HSE06+D3 run on Cd₃Te₄Zn (I4̄2m, No. 121) finished: volume per atom = 31.9 Å³/atom
r2SCAN+rVV10 run on O₄SnZr (P2/c, No. 13) finished: volume per atom = 12.1 Å³/atom
r2SCANh run on Al₄O₁₅Sr₆Y₂ (C2, No. 5) finished: volume per atom = 14.3 Å³/atom
r²SCAN run on InIrMg₂ (F4̄3m, No. 216) finished: volume per atom = 17.4 Å³/atom
r²SCAN run on CoFe₅ (P4/mmm, No. 123) finished: volume per atom = 11.6 Å³/atom
r2SCAN+U run on F₁₁LiOV₄ (P1, No. 1) finished: volume per atom = 11.9 Å³/atom
r2SCAN+rVV10 run on HgPdSr₂ (Fm3̄m, No. 225) finished: volume per atom = 27.6 Å³/atom
r²SCAN run on antiperovskite Mn₃NZn (Pm3̄m, No. 221) finished: volume per atom = 12.2 Å³/atom; vs experiment: volume = 11.88 Å³/atom (diffraction)
r2SCAN+U run on rhombohedral FeF3 (R-3c) finished: volume per atom = 12.8 Å³/atom; vs experiment: volume = 12.98 Å³/atom (diffraction)
r²SCAN run on Mg5Pd6Ag4Si16 (F-43m) finished: volume per atom = 16.5 Å³/atom
HSE06+D3 run on La2S3 (Pnma) finished: volume per atom = 23.9 Å³/atom; vs experiment: volume = 25.78 Å³/atom (diffraction)
r²SCAN run on AlHfNi (P6̄2m, No. 189) finished: volume per atom = 15.4 Å³/atom
r²SCAN run on AuPt₃ (Pm3̄m, No. 221) finished: volume per atom = 15.8 Å³/atom
HSE run on GeSi₇ (P4̄3m, No. 215) finished: volume per atom = 20.4 Å³/atom
r²SCAN run on Y2CuSn6 (Cmmm) finished: volume per atom = 24.7 Å³/atom
HSE run on Al₃N₄Sc (Amm2, No. 38) finished: volume per atom = 11.4 Å³/atom
r²SCAN run on GeNSc₂ (P6₃/mmc, No. 194) finished: volume per atom = 15.4 Å³/atom
r²SCAN run on Cs₂O₅Ti₂ (C2/m, No. 12) finished: volume per atom = 18.0 Å³/atom
r²SCAN run on TaV2C (I4/mmm) finished: volume per atom = 12.5 Å³/atom
DFT-LDA run on Sb₂Te₃ (R3̄m, No. 166) finished: volume per atom = 30.7 Å³/atom; vs experiment: volume = 31.97 Å³/atom (302 K, diffraction)
r2SCAN+rVV10 run on SbSn₃Y₂ (I4₁/amd, No. 141) finished: volume per atom = 26.3 Å³/atom
r²SCAN run on trigonal Se finished: volume per atom = 29.3 Å³/atom; vs experiment: volume = 26.10 Å³/atom (diffraction)
HSE06+D3 run on CdClHO (P6₃mc, No. 186) finished: volume per atom = 14.6 Å³/atom; vs experiment: volume = 14.87 Å³/atom (diffraction)
r²SCAN run on CaGe₂Zn₂ (I4/mmm, No. 139) finished: volume per atom = 19.2 Å³/atom; vs experiment: volume = 19.23 Å³/atom (diffraction)
r2SCAN+U run on GeO₆V₂ (P4₂/mnm, No. 136) finished: volume per atom = 9.6 Å³/atom
r²SCAN run on Ga₂Ta (I4₁/amd, No. 141) finished: volume per atom = 16.0 Å³/atom
r2SCANh run on langasite-type Ga₃O₁₄Si₂Sr₃Ta finished: volume per atom = 13.1 Å³/atom; vs experiment: volume = 13.15 Å³/atom (diffraction)
BEEF-vdW run on SrNdGaO4 (I4mm) finished: volume per atom = 13.5 Å³/atom
r2SCAN+rVV10 run on BaBiInO₆Sr (F4̄3m, No. 216) finished: volume per atom = 14.7 Å³/atom
r²SCAN run on Zr4NbC5 (R-3m) finished: volume per atom = 12.7 Å³/atom
r2SCAN+U run on Ca₂MnO₆Ti (P2₁/c, No. 14) finished: volume per atom = 10.8 Å³/atom
r2SCAN+rVV10 run on hexagonal BaSe₃Ti finished: volume per atom = 25.7 Å³/atom